DFT results

* Cs6Sb2Se7 (P21): HSE06+D3 volume 39.6 Å³/atom
* Cs2LiFe(AsO4)2 (Pc): r2SCAN+U volume 18.1 Å³/atom
* BaIn2O4 (Fd-3m): r²SCAN volume 16.1 Å³/atom [measured: BaIn2O4 (P21/c): volume = 14.68 Å³/atom (diffraction)]
* Ba6WH6O6 (R-3): r2SCAN+rVV10 volume 18.7 Å³/atom
* Rh2Ir2Cu (R-3m): r²SCAN volume 13.6 Å³/atom
* Rb5Sc4O8 (Cmmm): r2SCAN+rVV10 volume 22.4 Å³/atom
* KNaGa2Te4 (C2/c): r2SCAN+rVV10 volume 32.9 Å³/atom
* TlScO2(OH)2 (Pm): r2SCAN+rVV10 volume 11.4 Å³/atom